First-principles data

RbH2I [Pmmn]
functional: DFT (r2SCAN)
V/N: 32.3 A^3/atom

rhombohedral Cd2 O6 Sb1 Y1 [R3, rhombohedral]
functional: M05-2X
calculated lowest direct bandgap: 6.940 eV

YPt6B2 [P6/mmm]
functional: mBEEF
remark: doubtful: it includes the strain energy of another functional's geometry
ΔH_f: -0.79 eV atom⁻¹

triclinic Ag1 Cu1 Ga2 S1 Se1 Te2 [P1, triclinic]
functional: DFT (r2SCAN)
effective mass of electrons: 0.10 mₑ

tetragonal Au4 Br1 Cl1 K4 Rb2 [I-4m2, tetragonal]
functional: PBEsol+D3
V/N: 27.5 A^3/atom

tetragonal Al2 Cu2 Ni1 Rh1 Ta2 [P-4m2, tetragonal]
functional: DFT (PBEsol)
compression modulus: 200 GPa

trigonal Cd7 Mg1 S1 Se7 [P3m1, trigonal]
functional: DFT (PBEsol)
lowest Γ-point phonon frequency excluding acoustic modes (imaginary reported as negative): 17.17 cm-1

ScCu5 [F-43m]
functional: MACE-MPA-0 (machine-learned potential)
ΔH_f: -0.17 eV atom⁻¹

Fe2Co2PtNi [P4/mmm]
functional: RPA@PBEsol
remark: doubtful: it includes the strain energy of another functional's geometry
ΔH_f: -0.09 eV atom⁻¹

In2O3 [C2/m]
functional: r2SCAN+D4
V/N: 12.2 A^3/atom
experiment: In2O3 (R-3c): volume = 12.61 Å³/atom (diffraction)

rhombohedral Ag1 Fe1 Ni2 [R-3m, rhombohedral]
functional: EAM (force field)
lowest Γ-point phonon frequency excluding acoustic modes (imaginary reported as negative): 55.03 cm-1

tetragonal Ge2 Ta2 Y1 [I4/mmm, tetragonal]
functional: hybrid DFT (HSE06)
density of states within about 0.2 eV of the Fermi energy: 0.238 states/eV per atom